Al2Ge2O7 (space group C2/c) was studied in DFT-PBEsol, where its average volume per atom equals 11.5 Å³ per atom. When it is measured, the volume is 11.39 Å³/atom (diffraction).

ZrHf (space group P-6m2) was studied in DFT (LDA), where its average volume per atom equals 21.3 Å³ per atom.

SnNbTiHf (space group P4mm) was studied in N12, where its average volume per atom equals 19.0 Å³ per atom.

V2HfC2 (space group C2/m) (Immm order) was studied in DFT-PBEsol, where its average volume per atom equals 11.9 Å³ per atom.

Al3Fe4Mn (space group P4/mmm) (+2% uniaxial strain along [001]) was studied in DFT-PBEsol, where its average volume per atom equals 11.3 Å³ per atom.

orthorhombic In2Ba2O5 (-0.5% biaxial strain in the (001) plane) was studied in DFT-PBEsol, where its average volume per atom equals 16.8 Å³ per atom. When unstrained In2Ba2O5 (Ima2) is measured, the volume is 16.97 Å³/atom (diffraction).

Cu4RuTa (space group F-43m) was studied in DFT-PBEsol, where its average volume per atom equals 12.4 Å³ per atom.

Within r2SCAN+rVV10, C6H6Cl6FeO9Ru2 (space group P-1) (at 1 GPa) is found to have an average volume per atom of 14.6 Å³ per atom. In the lab, C6H6Cl6FeO9Ru2 (P-1) at ambient pressure shows a volume of 16.04 Å³/atom (120 K, diffraction).

Within DFT-PBEsol, tetragonal Nb5Ge3 (at 5 GPa) is found to have an average volume per atom of 16.1 Å³ per atom.

Co2PtCu8 (space group C2/m) was studied in EAM (force field), where its average volume per atom equals 11.6 Å³ per atom.

Nb2Si3C5 (space group I-4m2) (-2.4% biaxial strain in the (001) plane) was studied in SevenNet-l3i5 (machine-learned potential), where its average volume per atom equals 11.8 Å³ per atom.

Within DFT-r2SCAN, Ca2LaInS4 (space group Cmmm) is found to have an average volume per atom of 26.1 Å³ per atom.

PdPt2Ta (space group Pmmn) (-1.6% biaxial strain in the (001) plane) was studied in SevenNet-l3i5 (machine-learned potential), where its average volume per atom equals 15.7 Å³ per atom.

Within PET-OMat-S (machine-learned potential), Sn4PtIrCaSr (space group Amm2) (-0.5% biaxial strain in the (001) plane) is found to have an average volume per atom of 24.2 Å³ per atom.

InLa5Se4 (space group I4/m) (-1% uniaxial strain along [110]) was studied in DFT-PBEsol, where its average volume per atom equals 28.5 Å³ per atom.

Within DFT-PBEsol, MoY2Ba3O9 (space group P-3m1) is found to have an average volume per atom of 15.2 Å³ per atom.